First-principles data

Co1 Ni2 Ru1 in Cm
functional: WC
calculated band gap: 0.00 eV

cubic perovskite strontium tin oxide
functional: B3LYP
calculated band gap: 2.84 eV
expt.: SrSnO3 (Pnma): band gap = 4.0 eV (approximate value)

(001) rock-salt aluminium arsenide surface in Fm3̄m, 13.1 Å thin film
functional: LDA (VWN)
calculated band gap: 0.00 eV
expt.: bulk AlAs (zinc blende, F-43m): band gap = 2.1 eV (photoresponse of surface barrier contact)

Cd2 Mg1 S3 in P3m1
functional: HSE06@PBE
calculated band gap: 2.55 eV

C1 N1 Nb1 Zr1 in P4/mmm
functional: DFT (PBE)
calculated band gap: 0.00 eV

AlBN2 in Cm
functional: PBE0@PBE
calculated band gap: 6.28 eV

Pd1 S4 Ta2 Te2 in Cm
functional: LAK
calculated band gap: 0.00 eV

B1 barium monosulfide
functional: HSE06 hybrid DFT
calculated band gap: 3.06 eV
expt.: band gap = 3.78 eV

(001) Hf1 O4 Sn1 surface in P2/c, 7.9 Å thin film
functional: HSE06@PBE
calculated band gap: 3.83 eV

Al2 Ga1 in C2/m
functional: revPBE+D3(BJ)
calculated band gap: 0.00 eV

Al1 Ga1 O3 in Cc
functional: HSE06@PBE
calculated band gap: 5.23 eV
expt.: Al1 Ga1 O3 (alloy, R-3c): band gap = 6.45 eV (film, XPS energy-loss onset)

CaC₂ (calcium dicarbide) in Cmcm, (001) facet, 11.9 Å thin film
functional: DFT-LDA
calculated band gap: 0.00 eV

Pd1 S1 Se1 in Pca2₁
functional: SCAN
calculated band gap: 0.00 eV
expt.: Pd1 S1 Se1 (PdS2 type): band gap = 0.65 eV

As4 Cd1 In1 Se1 Tl3 in R3m
functional: DFT (PBE)
calculated band gap: 0.00 eV

A-type Y2O3 in P-3m1, (11-20) surface, 5.5 Å film
functional: r2SCAN+D3(BJ)-ATM
calculated band gap: 2.64 eV
expt.: bulk Y2O3 (Ia-3): band gap = 5.8 eV

(0001) hexagonal diamond elemental silicon surface in P6₃/mmc, 15.9 Å slab, dangling bonds saturated with H
functional: DFT (PBE)
calculated band gap: 0.67 eV
expt.: bulk Si (4-layer polytype, P63/mmc): band gap = 1.2 eV (optical transmission)

Ag1 Co1, thin film exposing the (112̄0) face, thickness ≈ 8 Å, indexed as {110} in the underlying cubic cell
functional: DFT-LDA
calculated band gap: 0.00 eV

La1 Nb1 O7 Y2 in Cmcm
functional: DFT (PBE)
calculated band gap: 3.00 eV

(112̄0) As1 Ga1 P1 Tl1 surface in R3m, 8.3 Å thin film
functional: PBE+D3(BJ)
calculated band gap: 0.88 eV

Al2GaAs3 in P1
functional: HSEsol
calculated band gap: 1.76 eV

BiSbSeTe2, sheet
functional: DFT (PBE)
calculated band gap: 0.69 eV

Ge1 O8 Si2 Sn1 in Pmmm
functional: PBE0@PBE
calculated band gap: 5.00 eV

ZrTiO4 in P21, (100) surface, 9.9 Å film
functional: HSE06 hybrid DFT
calculated band gap: 4.05 eV
expt.: bulk ZrTiO4 (alloy, Pbcn): band gap = 3.65 eV (diffuse reflectance at room temperature)

stishovite (silicon(IV) oxide) in P4₂/mnm
functional: HSE06@PBE
calculated band gap: 7.51 eV
expt.: optical gap = 8.75 eV (single crystal, 290 K, optical absorption threshold)